First-principles data

| Crystal | Space group | System | Theory | Remark | Result | experiment |
|---|---|---|---|---|---|---|
| Cr3Nb2N5 | R-3m | at 3 GPa | LDA | - | V/N 9 Å³/atom | - |
| ordered Ga0.5Al1.5S3 | Cm | - | GGA-PBEsol | - | calculated E_gap 1.7 eV | - |
| Mo3N2 | R-3m | - | GGA-PBE | - | mean density of states in a window of roughly ±0.2 eV centred on E_F 0.724 states/eV per atom | - |
| ErNi4Ag | F-43m | biaxially strained by -1.5% in the (001) plane | r²SCAN | doubtful: the run may have ended in a false, metastable or unconverged electronic or spin state | magnetization M 0.7 μ_B/atom | - |
| Ti6CN5 | P2/m | uniaxial strain ε = -3% along [010] | MACE-MPA-0 (machine-learned potential) | - | total energy per atom referenced to zero strain 12.23 meV atom⁻¹; uniaxial tensile stress (negative in compression) -13.73 GPa | - |
| ordered Hg0.25Zn0.75Se | Cm | using the HgZn3S4 cell parameters | LDA | doubtful: the cells may differ in a second way, such as a distortion that only some of them made, so their differences needn't come from the stated change | conduction-band effective mass 0.09 mₑ | - |
| cubic silver oxide | Pn-3m | - | GGA-PBEsol | - | lattice parameter a 4.710 Å; crystallographic density D_x 7.368 g cm⁻³; average distance from each atom to its closest neighbor 2.039 Å | a = 4.73 Å (cuprite type), density 7.22 g/cm³ (cubic, 298 K) |
| ScAlN2 | Imma | - | LDA | - | relative energy vs. P4/mmm ordering -54.73 meV atom⁻¹ | - |
| 4H-SiC | P63mc | at 10 GPa | GGA-PBE | without LO-TO splitting | highest optical phonon frequency at Γ 937 cm^-1 | SiC (3-layer polytype, F-43m) at ambient pressure: highest zone-centre phonon 795 cm⁻¹ (Raman) |
| NaFeO2 | C2/m | -1% biaxial strain in the (001) plane | GGA-PBEsol | doubtful | average in-plane stress (tensile positive) -3.047 GPa | - |
| In3Al2As5 | Cm | -0.75% biaxial strain in the (001) plane | r²SCAN | - | distance from indium to the furthest atom in its first coordination sphere 2.651 Å; strain component in the direction normal to (001) 0.649 % | - |
| MgZnO2 | P3m1 | +0.8% biaxial strain in the (0001) plane | GGA-PBE | - | conduction-band effective mass 0.26 mₑ | - |
| Cr3InN4 | Pm-3m | - | GGA-PBE | not the ground state | magnetization M 1.1 μ_B/atom | - |
| Ni2Al5 | I4/mmm | +2.4% uniaxial deformation along [110], cell otherwise fixed | GGA-PBEsol | - | calculated E_gap 0.0 eV | - |
| CdZnSi4O10 | Amm2 | - | MACE-MPA-0 (machine-learned potential) | - | V/N 10 Å³/atom | - |
| ordered Hf0.5Ti0.5O2 | I-4m2 | - | r²SCAN | - | V/N 13 Å³/atom | - |
| tungsten disulfide | - | two-dimensional structure | GGA-PBEsol | without LO-TO splitting | highest optical phonon frequency at Γ 438 cm^-1 | - |
| Fe2PtPd | P4/mmm | - | GGA-PBE | - | V/N 14 Å³/atom | - |
| InGa2Sb3 | P63mc | - | PET-OMat-S (machine-learned potential) | - | V/N 32 Å³/atom | - |
| RhNi2Al3 | P-3m1 | - | GGA-PBE | - | frequency of the lowest Γ-point optical mode (negative values denote imaginary frequencies) 135.0 cm^-1 | - |
| PbZnSe2 | R3m | external pressure of 1.5 GPa | GGA-PBEsol | - | dilatation ΔV/V -3.674 % | - |
| CuZnW2O8 | P2 | - | GGA-PBE | - | E_f -1.8 eV/atom | - |
| PtSiCSn | P3m1 | - | MACE-MPA-0 (machine-learned potential) | - | E_f 0.0 eV/atom | - |
| macedonite (lead titanate) | - | biaxially strained by +1% in the (001) plane | r²SCAN | - | static k value 50 | unstrained PbTiO3 (perovskite, P4mm): static permittivity 190 (practical ceramic, possibly modified) |
| strontium zirconate | R3m | - | GGA-PBEsol | - | crystallographic density D_x 5.312 g cm⁻³; average distance from each atom to its closest neighbor 2.162 Å; lattice parameter a 5.835 Å; cell parameter along the c axis 7.215 Å; mean Zr-site bond distance (CN = 6) 2.074 Å | SrZrO3 (Pnma): density 5.48 g/cm³ |
| germanium dioxide | C2/c | - | GGA-PBEsol | - | V/N 16 Å³/atom | GeO2 (P42/mnm): volume 9.20 Å³/atom (diffraction) |
| ordered Sn0.0625Ge0.0625Si0.875 | P-42m | - | AM05 | - | V/N 21 Å³/atom | - |
| HfV2MoN4 | P2/m | biaxially strained by -0.8% in the (001) plane | LDA | - | mean density of states in a window of roughly ±0.2 eV centred on E_F 0.390 states/eV per atom | - |
| cubic perovskite sodium magnesium fluoride | - | - | r²SCAN | without LO-TO splitting | highest optical phonon frequency at Γ 561 cm^-1 | - |
| Hf2ZrTiSe8 | P-42m | - | GGA-PBEsol | - | V/N 22 Å³/atom | - |
| ordered Ge0.25Si0.75O2 | C2 | biaxially strained by +0.8% in the (001) plane | LDA | - | conduction-band effective mass 0.57 mₑ | - |
| PtPd3Ni2Si3 | Amm2 | uniaxial strain ε = +3% along [100] | GGA-PBEsol | - | lattice parameter a 3.626 Å; b lattice parameter 10.43 Å; cell parameter along the c axis 6.216 Å; crystallographic density D_x 10.12 g cm⁻³; average distance from each atom to its closest neighbor 2.352 Å; shortest bond length from Ni to its first coordination sphere 2.282 Å | - |